Simulation summary

## Al5GaP6 (P31m), +0.8% biaxial strain in the (0001) plane
GFN1-xTB (tight binding) results
strain energy: 1.282 meV/atom
avg. in-plane stress (+ = tension): 1.138 GPa

## orthorhombic Si4Ti3W (Pmm2)
GGA-PBE results
N(E) within ~0.2 eV of EF: 0.503 states/eV per atom

## β-CoGa, +1.6% strain applied along the [111] axis
GGA-PBE results
cell length a: 2.889 Å
ρ: 8.860 g/cm^3
average nearest-neighbour interatomic distance: 2.491 Å
min. Co–1NN distance: 2.491 Å
distance from Co to its farthest first-shell neighbor: 2.535 Å
mean transverse strain ε_trans: -0.401 %
experimental value: unstrained CoGa (Pm-3m): a = 2.878 Å (diffraction)

## AuIn (Fm-3m)
PET-OMat-S (machine-learned potential) results
volume: 24 Å³/atom